DFT results

With r2SCAN, we obtain for K₃AuO (potassium gold oxide) [Pm3̄m] (at 1.5 gigapascals) a volume per atom of 26.9 Å^3/atom. When K3AuO (Pm-3m) at ambient pressure is measured, the volume is 28.78 Å³/atom (diffraction).
With MACE-MPA-0 (machine-learned potential), we obtain for sphalerite (SZn) (uniaxial strain ε = +2% along [110]) a volume per atom of 20.4 Å^3/atom. Experiment gives unstrained SZn (F-43m) a volume of 19.84 Å³/atom (diffraction).
Calculations on cubic BAs [F-43m] (+1.2% biaxial strain in the (111) plane) with GFN1-xTB (tight binding) yield a volume per atom of 13.3 Å^3/atom. Measurements on unstrained BAs (F-43m) find a volume of 13.63 Å³/atom (diffraction).
With PET-OMAD-S (machine-learned potential), we obtain for α-B₆O (-2% (0001) biaxial strain) a volume per atom of 7.0 Å^3/atom. In the lab, unstrained B6O (R-3m) shows a volume of 7.34 Å³/atom (diffraction).
With GFN1-xTB (tight binding), we obtain for zinc-blende GaAs [F-43m] (at 2 GPa) a volume per atom of 23.3 Å^3/atom. In the lab, GaAs (F-43m) at ambient pressure shows a volume of 22.59 Å³/atom (diffraction).
Calculations on zinc blende CdSe [F4̄3m] (+1.6% (001) biaxial strain) with vdW-DF-cx yield a volume per atom of 29.0 Å^3/atom. Measurements on unstrained CdSe (P63mc) find a volume of 28.05 Å³/atom (diffraction).
With LDA, we obtain for ZrVGe₂ (zirconium vanadium germanide) [P4/mmm] a volume per atom of 17.4 Å^3/atom.
With r2SCAN, we obtain for CsCl-type AlRu a volume per atom of 13.3 Å^3/atom. When it is measured, the volume is 13.39 Å³/atom (diffraction).
Calculations on CCaS₃ [R3̄c] with MACE-MPA-0 (machine-learned potential) (remark: doubtful: it relaxed to a cell whose proportions differ from the given one's by over 8%) yield a volume per atom of 23.1 Å^3/atom.
With PET-MAD-S 1.6+D3(BJ) (machine-learned potential), we obtain for MgSSeZn [P3m1] a volume per atom of 22.4 Å^3/atom.
With PBEsol, we obtain for CsCl-type AuZn (at 5 gigapascals) a volume per atom of 14.8 Å^3/atom. Measurements on AuZn (Pm-3m) at ambient pressure find a volume of 15.58 Å³/atom (diffraction).
Calculations on cubic ReO3 [Pm-3m] (at 20 GPa) with r2SCAN yield a volume per atom of 12.5 Å^3/atom. Measurements on ReO3 (Pm-3m) at ambient pressure find a volume of 13.02 Å³/atom (diffraction).